Calculated properties

BaCd3O4 (Cmmm) | r²SCAN | near-Fermi-level density of states (DOS, window half-width ≈ 0.2 eV) 0.075 states/eV per atom
Ru6CoCu (Pm-3, No. 200) | SevenNet-l3i5 (machine-learned potential) | E_form 0.2 eV per atom
ZrSnSSe3, 2D sheet, uniaxial strain εyy = -1%, y in-plane and ⊥ shortest lattice vector | HSE | IP 6.5 eV
In2AlP2As (P3m1, No. 156), +1.6% (0001) biaxial strain | HSE | calculated minimum direct band gap 1.343 eV | hole conductivity effective mass (directional harmonic mean) 0.219 m_e | ΔE vs. the undeformed cell 5.652 meV atom⁻¹ | average of the two in-plane principal stresses (tension taken as positive) 2.276 GPa
C5FeO5 (C2/c, No. 15), under 6 GPa | HSE06+D3 | V/N 12 Å³ per atom; vs experimental value: C5FeO5 (C2/c) at ambient pressure: volume 16.01 Å³/atom (diffraction)
C2ZnN2Se2 (P2_1/c, No. 14) | r2SCAN+D3(BJ) | CBM effective mass 1.13 m_e
SbIn3S4Te2 (Cm) | r²SCAN | calculated electronic band gap 1.8 eV
Ag5BiO5 (C2/m), -0.8% biaxial strain in the (001) plane | BLYP | calculated electronic band gap 0.0 eV
BaRhSbO6 (P-31c, No. 163), cell parameters taken from BaRhBiO6 | vdW-DF-C09 | largest atomic spin magnetic moment 0.971 μB
Pd6Cu (C2/m, No. 12) | GGA-PBEsol | near-Fermi-level density of states (DOS, window half-width ≈ 0.2 eV) 1.621 states/eV per atom
Mg2NaAlTe4 (I-42m) | GGA-PBEsol | hole conductivity effective mass (directional harmonic mean) 0.434 m_e | Voigt–Reuss–Hill shear modulus 8.70 GPa | aggregate Young's modulus Y (VRH) 23.87 GPa | second-order elastic constant C11 47.00 GPa | second-order elastic constant C12 27.62 GPa
Co2In3 (P-3m1, No. 164) | PBEsol+DMFT | highest long-lived on-site d-electron moment in the paramagnetic (PM) phase 0.405 μB | max. d-shell μ_inst 1.433 μB | quasiparticle mass enhancement 1.674
SmB5C (P4mm, No. 99) | GGA-PBEsol | lattice constant a 4.128 Å | lattice parameter c 3.896 Å | crystal density 5.413 g/cm^3 | mean distance to the closest neighbouring atom 1.792 Å | d_min(C–first shell) 1.539 Å | first-shell C bond distance (max.) 1.671 Å
GaAlAs2 (Cm, No. 8) | r²SCAN | calculated electronic band gap 1.5 eV
MgPbP2 (I-42d), +2.4% uniaxial strain along [001], other dimensions held | HSE | absorption edge at α = 10 μm⁻¹ 1.939 eV | reflectivity at 589 nm 38.47 % | refractive index at 589 nm 4.031 | extinction coefficient at 589 nm 0.946 | refractive index at 193 nm 1.705 | extinction coefficient at 193 nm 2.323
t-ZrO2, sheared by +0.75% between the [001] and [110] axes | WC | ΔE vs. the undeformed cell 0.085 meV atom⁻¹ | shear stress τ 0.369 GPa